DFT results

When BiLa$_{3}$Se$_{2}$ (space group P-3m1, no. 164) (at 0.5 GPa) is calculated with vdW-DF2, the electronic density of states near the Fermi level (within about 0.2 eV) is 0.665 states/eV per atom.

We ran r²SCAN+rVV10 on Ag2CuSn (space group Fm-3m) and found that its ΔE$_{f}$ is 0.1 eV per atom.

When AgAsSe (space group P2$_{1}$/m, no. 11) is calculated with r²SCAN, the volume is 22 Å³ per atom.

We ran HSEsol on Zn2RhAl3 (space group R-3m) (at 10 GPa) and found that its electronic density of states near the Fermi level (within about 0.2 eV) is 0.212 states/eV per atom.

When La6UO12 (space group R-3) is calculated with HSE, the calculated smallest valence-to-conduction band gap at the same k-point is 3.748 eV.

When Mg2BeCd3Se6 (space group P3m1) is calculated with r²SCAN, the Debye temperature (elastic) is 207.9 K.

When TiFe$_{2}$NiO$_{6}$ (space group R3, no. 146) is calculated with r²SCAN-L, the net magnetization is 0.6 Bohr magnetons per atom.

When hexasodium disilicate (space group P2/c, no. 13) is calculated with DD-r²SCANH, the calculated electronic band gap is 7.4 eV.

When COS (space group R3m) (at 2 GPa) is calculated with TM, the calculated smallest valence-to-conduction band gap at the same k-point is 4.868 eV.

When MgCd2Te3 (space group C222) (C222 order with 13% unlike pairs) is calculated with r²SCAN, the volume is 31 Å³ per atom.

When RuLaBa$_{2}$O$_{6}$ (space group R-3, no. 148) (+2% uniaxial strain along [0001]) is calculated with r²SCAN, the calculated electronic band gap is 1.0 eV.

When germanium(II) telluride (space group P6$_{3}$/mmc, no. 194) is calculated with GGA-PBEsol, the elastic stiffness constant C$_{13}$ is 44.15 GPa, the elastic stiffness constant C$_{33}$ is 94.58 GPa, the elastic stiffness constant C$_{44}$ is 48.83 GPa, the Poisson's ratio (Hill) is 0.271, the polycrystalline longitudinal sound velocity is 3.771 km s⁻¹ and the transverse acoustic velocity v$_{T}$ in polycrystalline form is 2.115 km s⁻¹. Measurements on GeTe (R3m) find a Poisson's ratio of 0.27 (resonant ultrasound spectroscopy at room temperature) and a transverse speed of sound of 1.74 km/s (polycrystal, 300 K, resonant ultrasound). Measurements on GeTe (rhombohedral, R3m) find a longitudinal speed of sound of 3.384 km/s (ceramic, 300 K, ultrasonic flaw detector).

When Ag2TeCl6 (space group R3) (R3 order with 33% unlike pairs) is calculated with DFT-LDA (remark: doubtful), the electron effective mass m* is 0.72 m₀.

When TaCu (space group P4/mmm) is calculated with AM05 (remark: doubtful: it includes the strain energy of another functional's geometry), the relative energy E$_{rel}$ vs. the CsCl-type polymorph is -73.07 meV/atom.

We ran GGA-PBEsol on HfNb5VN7 (space group I4mm) and found that its ΔE$_{f}$ is -1.3 eV per atom.

We ran GGA-PBEsol on AuNaTe$_{2}$ (space group C2/m, no. 12) (+2% biaxial strain in the (001) plane) and found that its volume is 32 Å³ per atom.

We ran r²SCAN on Hf$_{2}$Mn$_{2}$CSi$_{2}$ (space group I4/mmm, no. 139) (remark: doubtful) and found that its ΔE$_{f}$ is -0.6 eV per atom.

We ran GGA-PBEsol on Na4LiI5 (space group R-3m) and found that its calculated electronic band gap is 3.7 eV.

We ran r²SCAN on PbB2SnO6 (space group R-3) and found that its bulk modulus is 122 GPa.

When Sn$_{2}$CuZnO$_{6}$ (space group R3, no. 146) is calculated with rMS-RPBEl (remark: doubtful: it includes the strain energy of another functional's geometry), the ΔE$_{f}$ is -1.1 eV per atom.

We ran CHGNet 0.3.0 (machine-learned potential) on K2NiF4-type SRO214 (at 10 GPa) and found that its volume is 13 Å³ per atom. In experiments on Sr2RuO4 (I4/mmm) at ambient pressure, the volume is 13.60 Å³/atom (diffraction).

We ran GGA-PBEsol on ordered CdPbSb$_{0.5}$P$_{0.5}$As (space group P1, no. 1) (on the lattice of Mg2Pb2SbPAs2) and found that its electronic density of states near the Fermi level (within about 0.4 eV) is 0.158 states/eV per atom.

When ytterbium diiodide (space group Pnnm, no. 58) (+3.6% shear strain between [001] and [100]) is calculated with r²SCAN, the strong-absorption onset (α = 10 μm⁻¹) is 5.010 eV, the R(589 nm) is 11.69 %, the index of refraction n for 589 nm light is 2.039, the k at 589 nm is 0.000, the index of refraction n for 193 nm light is 2.567 and the k at 193 nm is 1.473.

When Hg2Cd2STe3 (space group Pmmm) is calculated with r²SCAN, the ΔE$_{f}$ is -0.2 eV per atom.

When Ga2Al5As4Bi3 (space group R3m) is calculated with r²SCAN+SOC, the volume is 27 Å³ per atom.

When In$_{2}$Ni$_{3}$Se$_{2}$ (space group R-3m, no. 166) (-0.5% uniaxial strain along [1-100]) is calculated with GGA-PBEsol, the strain averaged over the two transverse directions is 0.170 %.

We ran HSEsol on HgPbS$_{2}$ (space group P2$_{1}$/m, no. 11) and found that its calculated electronic band gap is 1.1 eV.

When Ag$_{2}$CaSi$_{2}$ (space group I4/mmm, no. 139) (+2.4% biaxial strain in the (100) plane, other dimensions held) is calculated with HSE, the calculated electronic band gap is 0.0 eV.

We ran OFR2 on Ti3NbSi2 (space group Cmcm) (remark: doubtful: it includes the strain energy of another functional's geometry) and found that its ΔE$_{f}$ is -0.7 eV per atom.

We ran r²SCAN+rVV10 on SnNb$_{2}$S$_{6}$ (space group C2/m, no. 12) and found that its mean S-site bond distance (CN = 3) is 2.512 Å.

When Nb$_{2}$Si$_{3}$C$_{5}$ (space group I-4m2, no. 119) (-3.6% biaxial strain in the (001) plane) is calculated with TM, the electronic density of states near the Fermi level (within about 0.2 eV) is 0.281 states/eV per atom.

We ran r²SCAN+SOC on Zn$_{4}$Mg$_{3}$Se$_{7}$ (space group R3m, no. 160) and found that its electron effective mass m* is 0.16 m₀.